Computed values

Within r2SCAN meta-GGA, tetragonal barium peroxide (I4/mmm) (+1.5% shear strain between [001] and [110]) is found to have an E_strain of 0.402 meV per atom and a shearing stress of 0.468 GPa.
CoTeI (Pmmn) (+0.8% uniaxial strain along [100]) was studied in SCAN, where its average DOS within approximately ±0.2 eV of the Fermi level equals 0.308 states/eV per atom.
Al2ScRhS6 (R-3) was studied in vdW-DF2, where its volume per atom equals 20 Å^3/atom.
Mo2TaCN2 (Cm) was studied in WC, where its average DOS within approximately ±0.2 eV of the Fermi level equals 0.298 states/eV per atom.
Within r2SCAN meta-GGA, ScCa2BiO6 (R3) (+2.25% shear strain between [0001] and [11-20]) is found to have a min. optical phonon freq. at Γ (imag. as negative) of 169.5 cm^-1, a mean electronic dielectric constant ε∞ of 4.401 and a n∞ (orientational average) of 2.098.
Within GGA-PBEsol, chalcopyrite zinc silicon nitride is found to have a calculated Eg (direct) of 3.351 eV.
BiSbOS2 (P4/nmm) was studied in HSE06+D3(BJ), where its calculated bandgap energy equals 0.5 eV.
Within HSE06 hybrid DFT, GaAu2Ni (Pmmm) is found to have a min. optical phonon freq. at Γ (imag. as negative) of 42.60 cm^-1.
Ti6PdSb2 (P-62m) was studied in PET-OMAD-S (machine-learned potential) (remark: without LO-TO splitting), where its highest optical phonon frequency at Γ equals 279 cm^-1.
Within HSE06 hybrid DFT, CoCu2Sn2 (P-6m2) is found to have a volume per atom of 16 Å^3/atom.
Zn2In (C2/m) was studied in GGA-PBEsol, where its min. optical phonon freq. at Γ (imag. as negative) equals 34.36 cm^-1.
Within r2SCAN meta-GGA, ZrAg3F7 (Cm) is found to have an E_f of -2.5 eV atom⁻¹.
LiLu2O3H (Immm) was studied in WC, where its E_f equals -2.7 eV atom⁻¹.
Within LAK, CsO3I (R3m) is found to have a calculated Eg (direct) of 3.815 eV. When it is measured, the band gap is 4.2 eV (powder).
Within r2SCAN+D3(BJ), Ga2Tl2STe3 (P3m1) is found to have a Hill-averaged shear modulus GH of 13.96 GPa, a Young's modulus (Voigt–Reuss–Hill average) of 35.19 GPa, a C11 of 62.96 GPa, a C12 of 18.45 GPa, a C13 of 10.16 GPa and a C33 of 31.84 GPa.
GeSi5 (P3m1) was studied in HSE06 hybrid DFT (remark: doubtful: it includes the strain energy of another functional's geometry), where its E_f equals 0.0 eV atom⁻¹.
CaCoGeSi2 (I4mm) was studied in HSE06 hybrid DFT, where its volume per atom equals 16 Å^3/atom.
HgZn4SeTe4 (I-4) was studied in HSE06 hybrid DFT, where its E_f equals -0.6 eV atom⁻¹.
AgAuZr2 (Cmmm) (on the lattice of Zr2AuZn) was studied in HSE03, where its calculated bandgap energy equals 0.0 eV.
SnInAg (P2/m) was studied in HSE06 hybrid DFT, where its calculated bandgap energy equals 0.0 eV.
Ca2PdIn (P4/mmm) was studied in TPSS, where its E_f equals -0.5 eV atom⁻¹.
D022 NbPd3 (I4/mmm) was studied in WC (remark: without LO-TO splitting), where its highest optical phonon frequency at Γ equals 213 cm^-1.
MgCa2NP (P4/mmm) was studied in DFT-LDA, where its calculated bandgap energy equals 0.0 eV.
Within rev-vdW-DF2, SnHf3Se5Te3 (P3m1) is found to have an average DOS within approximately ±0.4 eV of the Fermi level of 0.221 states/eV per atom.